First-principles data

ordered Sn0.5Ge0.5As [I-42d, tetragonal]
functional: LAK
remark: doubtful: it includes the strain energy of another functional's geometry
heat of formation: 0.3 eV atom⁻¹

MgBi2TiO6 [R-3, rhombohedral], biaxially strained by +1.5% in the (0001) plane
functional: GGA-PBEsol
average volume per atom: 13 A^3/atom

Ti2CoCu [P4/mmm], -2% uniaxial strain along [100]
functional: EAM (force field)
strain energy: 0.627 meV per atom
uniaxial stress (tension positive): -0.612 GPa

cubic perovskite PbSnO3 [Pm-3m]
functional: GGA-PBEsol
compression modulus: 163 GPa

Mo2NbCN2 [Pm, monoclinic]
functional: MACE-MPA-0 (machine-learned potential)
remark: without LO-TO splitting
ω_max(Γ): 499 cm^-1

SnN [Fm-3m, cubic]
functional: MACE-MPA-0 (machine-learned potential)
isotropic shear modulus μ (Hill approximation): 58.83 GPa
Hill Young's modulus EH: 156.7 GPa
single-crystal elastic constant C11: 253.2 GPa
single-crystal elastic constant C12: 106.1 GPa
single-crystal elastic constant C44: 50.65 GPa
Voigt-Reuss-Hill Poisson ratio ν_VRH: 0.332

CuZn2AlS4 [I-42m, tetragonal]
functional: PET-MAD-S 1.6 (machine-learned potential)
single-crystal elastic constant C44: 45.95 GPa

Cs2Sn2Cl3Br3 [P4mm], +1.6% uniaxial strain along [100], other dimensions held
functional: GGA-PBE
strain energy: 1.159 meV per atom
uniaxial stress (tension positive): 0.658 GPa

AlNb [P4/mmm, tetragonal], using the AlMn cell parameters
functional: DFT-LDA
density of states within about 0.2 eV of the Fermi energy: 0.540 states/eV per atom

LiSi2 [P-3m1, trigonal]
functional: RPBE
density of states within about 0.2 eV of the Fermi energy: 0.403 states/eV per atom
Fermi-surface average of vF: 5.426 10⁵ m/s

perovskite KZnF3, ε_[001] = +2%, uniaxial
functional: GGA-PBEsol
remark: doubtful
harmonic mean of the directional hole effective masses: 1.089 mₑ

ordered Zr0.5Ti0.5O2 [I-4m2, tetragonal]
functional: GGA-PBEsol
computed bandgap: 2.2 eV
lab value: Zr0.5Ti0.5O2 (alloy, Pbcn): band gap = 3.65 eV (diffuse reflectance at room temperature)

SnGeBi2Te5 [R3m, rhombohedral], shear strain of +3% between the [1-100] and [0001] directions
functional: rev-vdW-DF2
computed lowest direct band-gap energy E_dir: 0.379 eV

Na2FCl [P4/mmm, tetragonal]
functional: GGA-PBE
computed bandgap: 5.3 eV

ordered LiCd0.5Zn0.5F3 [R3, rhombohedral], biaxially strained by -1.5% in the (11-20) plane
functional: vdW-DF2
strain energy: 1.473 meV per atom
average in-plane stress (tensile positive): -1.491 GPa

cubic ScN, 10 GPa
functional: rSCAN
average volume per atom: 11 A^3/atom
lab value: ScN (Fm-3m) at ambient pressure: volume = 10.94 Å³/atom (diffraction)